Calculated properties

Ru2NiAl3 (P4/mmm) was studied in LDA, where its density of states within about 0.2 eV of the Fermi level equals 0.552 states/eV per atom.
orthorhombic Sn₂Cd₆Se₆TeS (Imm2) was studied in PET-OMat-S (machine-learned potential) (remark: without LO-TO splitting), where its highest zone-center phonon frequency equals 173 cm-1.
tetragonal scandium platinum antimonide (ScPt₅Sb) (P4/mmm) (+2.4% uniaxial strain along [100]) was studied in r2SCAN, where its calculated band gap equals 0.0 eV.
triclinic C₂₀H₁₀N₂ (P1̄) (at 1.5 GPa) was studied in r2SCAN+D3(BJ) (remark: doubtful: two programs disagree under rVV10), where its hole mass (harmonic mean over directions) equals 2.506 m_e.
monoclinic intermetallic Co₂FeNi₆ (C2/m) was studied in r2SCAN+rVV10, where its net magnetic moment equals 1.2 μB/atom.
Within PET-OMAD-S (machine-learned potential), rhombohedral Mg₅Zn₂Se₃Te₄ (R3m) is found to have a bulk modulus of 42 GPa.
Within HISS, C10H8N2S (P-1) (at 3 GPa) is found to have a calculated smallest direct gap of 4.428 eV and a hole mass (harmonic mean over directions) of 2.244 m_e.
Within LDA, Ge2N2O (Imm2) (-1% biaxial strain in the (100) plane) is found to have a volume of 13 Å³/atom. In experiments on unstrained Ge2N2O (Cmc21), the volume is 13.68 Å³/atom (diffraction).
Within HSE06+D3, trigonal Hf₂Pt₂S₃Se₅ (P3m1) (+2% uniaxial strain along [1-100], other dimensions held) is found to have a calculated band gap of 0.8 eV.
Within r2SCAN, orthorhombic tungsten mononitride (Pnma) is found to have a density of 16.16 g/cm³, a mean distance to the nearest neighbour of 2.177 Å, a lattice constant a of 5.708 Å, a lattice constant b of 2.852 Å, a lattice constant c of 4.996 Å and a mean distance from the N site to its 8 nearest neighbours of 2.357 Å. When WN (phase not stated) is measured, the density is 15940 kg/m³.
Within r2SCAN, monoclinic niobium diphosphide (C2/m) (-2% biaxial strain in the (010) plane) is found to have a longest distance from Nb to its first shell of neighbours of 3.337 Å and a strain normal to the (010) plane of 1.337 %.
Within GAM, trigonal Cd₃STe₂ (P3m1) is found to have a volume of 35 Å³/atom.
Within BEEF-vdW, orthorhombic intermetallic Cr₂NiSn₃ (Cmmm) is found to have a volume of 20 Å³/atom.
tetragonal barium scandium bismuth oxide (Ba₂ScBiO₆) (P4/mmm) (P4/mmm order with 33% unlike pairs) was studied in PET-MAD-S 1.6 (machine-learned potential), where its volume equals 15 Å³/atom.
Within PET-OMat-S+D3(BJ) (machine-learned potential), orthorhombic CH₂ClI (Pna2₁) (-0.5% biaxial strain in the (001) plane) is found to have a volume of 19 Å³/atom. In experiments on unstrained CH2ClI (Pna21), the volume is 20.71 Å³/atom (180 K, diffraction).
In4AsSb3 (Amm2) was studied in PBEsol, where its volume equals 33 Å³/atom.
Within rVV10, triclinic C₆H₆GaIO₂ (P1̄) is found to have a lowest optical phonon at the zone centre (negative if imaginary) of 41.22 cm⁻¹.
In8P7Sb (P-4m2) was studied in PBEsol, where its elastic constant C33 equals 88.83 GPa, its elastic constant C44 equals 40.03 GPa, its Poisson's ratio (Hill average) equals 0.292, its Vickers hardness (empirical estimate) equals 4.573 GPa, its longitudinal speed of sound in a polycrystal equals 4.571 km/s and its transverse speed of sound in a polycrystal equals 2.476 km/s.
tetragonal intermetallic Li₈Pb (I4/mmm) (on the lattice of Li8Ge) was studied in mBEEF, where its calculated band gap equals 0.0 eV.
Within r2SCAN+D3(BJ), trigonal In₂GaSe₂S (P3m1) (+3.6% shear strain between [1-100] and [0001]) is found to have a hole mass (harmonic mean over directions) of 0.292 m_e, an energy relative to the unstrained cell of 1.172 meV/atom and a shear stress of 0.414 GPa.
Within SevenNet-0 (machine-learned potential), tetragonal Mg₂GePbP₄ (I4̄) is found to have a volume of 25 Å³/atom.
Within BLYP, trigonal Ga₃AlPAs₃ (P3m1) is found to have a volume of 25 Å³/atom.
Within LDA, monoclinic C₇H₄Br₂O (P2₁/m) (+1.5% biaxial strain in the (010) plane) is found to have a calculated band gap of 2.0 eV.
Within EV93, Co5AlCu (I4mm) (+1.6% biaxial strain in the (001) plane) is found to have a net magnetic moment of 1.0 μB/atom.